Zr2PbC MAX phase: theory against experiment

Lattice constant a: expt.: 3.38 Å (MAX phase); 3.384 Å (powder) | calculated: r²SCAN 3.408 Å
Lattice constant c: expt.: 14.66 Å (MAX phase); 14.67 Å (powder) | calculated: r²SCAN 14.85 Å
Density: expt.: 9.2 g/cm³ (M2AX (211 MAX phase), theoretical density from lattice parameters) | calculated: r²SCAN 8.93 g/cm³; GGA-PBEsol 9.18 g/cm³; r2SCAN+rVV10 9.02 g/cm³